Crystal & Symmetry & Case & observed & Theory & Remark & Result \\
\hline
molybdenum sesquioxide (Mo$_{2}$O$_{3}$) & R$\bar{3}$c & +0.5% uniaxial strain along [11-20] & - & r2SCAN+SOC & - & volume 10.5 Å³/atom \\
B$_{4}$Al$_{2}$PSb$_{5}$ & P3m1 & - & - & PBEsol & - & volume 19.9 Å³/atom \\
MgHgZn2Te4 & P3m1 & - & - & PBEsol & - & hole mass (harmonic mean over directions) 0.154 m_e; shear modulus (Hill average) 16.29 GPa; Young's modulus (Hill average) 43.42 GPa; elastic constant C11 65.81 GPa; elastic constant C12 32.45 GPa \\
Ba3TiS4O & R3m & - & - & PBEsol+U & - & volume 28.5 Å³/atom \\
InSH & P-6m2 & - & - & LDA & - & volume 14.0 Å³/atom \\
SnCd$_{5}$S$_{5}$Te & P3m1 & - & - & optB88-vdW & without LO-TO splitting & top optical phonon 233 cm-1 \\
BiCaO$_{2}$Cl & P2$_{1}$/m & - & - & r2SCAN & - & calculated band gap 4.00 eV \\
3R-molybdenum(IV) telluride & R3m & - & MoTe2 (P63/mmc): thermal conductivity 2.5 W/(m K) (single crystal, along c, 300 K, TDTR) & rVV10 & doubtful: two programs disagree under rVV10 & lattice thermal conductivity along the c axis at 300 K 2.334 W/(m K) \\
MgZn4S5 & R3m & - & - & B1WC & - & calculated smallest direct gap 3.297 eV \\
AlAuTi & F$\bar{4}$3m & - & - & rSCAN & - & mean electron mass 0.72 m_e \\
Hf3Zr2TiSn2 & Fmmm & - & - & HSE06 & - & volume 21.3 Å³/atom \\
ZnCu$_{4}$Sc & F$\bar{4}$3m & - & - & PET-OMat-S (machine-learned potential) & - & lowest optical phonon at the zone centre (negative if imaginary) 88.13 cm⁻¹ \\
NiAs-type titanium(II) selenide & - & +1% biaxial strain in the (11-20) plane & - & r2SCAN & without LO-TO splitting & top optical phonon 258 cm-1 \\
GaB$_{4}$N$_{4}$Sb & Imm2 & - & - & HISS & - & volume 9.1 Å³/atom \\
lithium aluminum disulfide (LiAlS$_{2}$) & R$\bar{3}$m & - & - & B1WC & - & volume 19.0 Å³/atom \\
Mo$_{4}$Ti$_{2}$Nb$_{3}$ & P$\bar{3}$m1 & - & - & MS-PBEl & doubtful & density of states within about 0.2 eV of the Fermi level 1.020 states/eV per atom \\
Sr$_{2}$PBr & I4$_{1}$/amd & - & - & PET-OMAD-S (machine-learned potential) & - & elastic constant C44 15.25 GPa; highest zone-centre vibration of the computed cell 247.2 cm⁻¹; Poisson's ratio (Hill average) 0.225; longitudinal speed of sound in a polycrystal 3.931 km/s; transverse speed of sound in a polycrystal 2.342 km/s; elastic Debye temperature 248.1 K \\
AlCuPt & Imm2 & - & - & EAM (force field) & doubtful: it relaxed to a cell whose proportions differ from the given one's by over 8% & volume 13.8 Å³/atom \\
monoclinic aluminium niobate & C2/m & +1% biaxial strain in the (001) plane & unstrained AlNbO4 (C2/m): static permittivity 12 (ceramic, at microwave frequency) & r2SCAN & - & static permittivity 13.3 \\
Cd$_{3}$Mg$_{2}$S$_{3}$Se$_{2}$ & R3m & - & - & LDA & - & energy of formation -0.94 eV/atom \\
t-zirconium oxide & - & +2% uniaxial strain along [100] & - & PBEsol & - & energy relative to the unstrained cell 3.028 meV/atom; uniaxial stress, positive in tension 4.535 GPa \\
PtSSe & P3m1 & at 4 GPa & - & r2SCAN+D3(BJ) & - & density of states within about 0.4 eV of the Fermi level 0.217 states/eV per atom \\
MoVSi$_{2}$C$_{4}$ & P3m1 & - & - & HSE06 & - & energy of formation 0.06 eV/atom \\
AlFe$_{2}$Si & P4/mmm & - & - & PBEsol & - & density of states within about 0.4 eV of the Fermi level 0.835 states/eV per atom \\